{"compound": "nickel cadmium germanide NiCdGe₈", "space_group": "C222, #21", "method": "revPBE", "cell volume per atom [Å³/atom]": 20.0}
{"compound": "indium(II) telluride", "space_group": "Fm3̄m, #225", "method": "r2SCAN+D3(BJ)", "cell volume per atom [Å³/atom]": 29.4, "experiment": "volume 29.22 Å³/atom (diffraction)"}
{"compound": "tantalum tungsten telluride TaWTe₄", "space_group": "P6̄m2, #187", "method": "PET-OMAD-S (machine-learned potential)", "remark": "doubtful: it includes the strain energy of another functional's geometry", "heat of formation [eV atom⁻¹]": -0.19}
{"compound": "Ag₅InSn₂ intermetallic", "space_group": "Pmm2, #25", "system": "at 1 GPa", "method": "SCAN", "cell volume per atom [Å³/atom]": 19.4}
{"compound": "10H-SiC", "space_group": "P3m1", "system": "at 15 GPa", "method": "r2SCAN meta-GGA", "conduction-band effective mass [m_e]": 0.46, "experiment": "SiC (α, P63mc) at ambient pressure: electron mass 0.6 m_e (averaged effective mass)"}
{"compound": "MoTeSe", "space_group": "P3m1, #156", "method": "r2SCAN+rVV10", "remark": "doubtful: it includes the strain energy of another functional's geometry", "heat of formation [eV atom⁻¹]": -0.30}
{"compound": "WSiC₂", "space_group": "Cm, #8", "method": "r2SCAN meta-GGA", "heat of formation [eV atom⁻¹]": 0.26}
{"compound": "indium gallium arsenide InGaAs₂", "space_group": "P4̄m2, #115", "system": "on the lattice of InGaP2", "method": "PBE0", "calculated minimum direct band gap [eV]": 1.845, "experiment": "Ga0.5In0.5As (alloy, F-43m): band gap 0.72 eV (polycrystal, 300 K, direct, n = 5e16 to 2.5e18 cm-3, photoconductivity)"}
{"compound": "zirconium tin selenide ZrSnSe₄", "space_group": "P2/m, #10", "method": "PBE+D3(BJ)", "crystallographic density Dx [g/cm3]": 5.781, "mean NN distance [angstrom]": 2.698, "length of lattice vector a [angstrom]": 5.974, "b-axis lattice constant [angstrom]": 3.773, "c-axis lattice parameter [angstrom]": 6.706, "conventional unit-cell parameter β [degrees]": 92.21}
{"compound": "In₆Ga₂Te₇S", "space_group": "Amm2, #38", "system": "-2% uniaxial strain along [100]", "method": "DFT (PBE)", "E_strain [meV per atom]": 2.010, "uniaxial tensile stress (negative in compression) [GPa]": -0.983}
{"compound": "titanium molybdenum nitride TiMo₃N₂", "space_group": "Imm2, #44", "system": "+2.25% shear strain between [010] and [100]", "method": "optB88-vdW", "electronic density of states near the Fermi level (within about 0.2 eV) [states/eV per atom]": 0.382}
{"compound": "barium lead hafnium oxide BaPbHf₂O₆", "space_group": "P4/mmm, #123", "method": "DFT (PBEsol)", "cell volume per atom [Å³/atom]": 14.1}
{"compound": "nickelous oxide", "space_group": "R3̄m, #166", "method": "DFT (PBE)", "c44 [GPa]": 93.05, "largest local spin magnetic moment μ_spin [μ_B]": 1.350, "VRH Poisson's ratio": 0.328, "polycrystalline longitudinal sound velocity [km s⁻¹]": 6.632, "S-wave velocity of the polycrystalline material [km s⁻¹]": 3.356, "θD from the mean sound velocity [K]": 534.5, "experiment": "ordered moment 2 μB (rhombohedral, for Ni, neutron diffraction), Poisson's ratio 0.28 (single crystal, 298 K, Voigt-Reuss-Hill average of measured pseudocubic elastic constants), longitudinal speed of sound 6.58 km/s (trigonal, single crystal, 296 K, Hill average from single-crystal constants, ultrasonic pulse), transverse speed of sound 3.614 km/s (trigonal, single crystal, 300 K, Hill average from single-crystal constants, ultrasonic pulse), Debye temperature 579.2 K (trigonal, single crystal, 296 K, from elastic constants, ultrasonic pulse)"}
{"compound": "ScTaMo₂ intermetallic", "space_group": "P2/m, #10", "system": "+1% biaxial strain in the (001) plane", "method": "DFT-LDA", "calculated energy gap [eV]": 0.00}
{"compound": "1T-stannic selenide", "space_group": "P3̄m1, #164", "system": "+2.25% uniaxial strain along [11-20]", "method": "PBE+D3(BJ)", "mean ε_trans [%]": -0.784}
{"compound": "CoAg₂Ni intermetallic", "space_group": "Pmm2, #25", "system": "at 12 GPa", "method": "DFT (PBEsol)", "cell volume per atom [Å³/atom]": 12.8}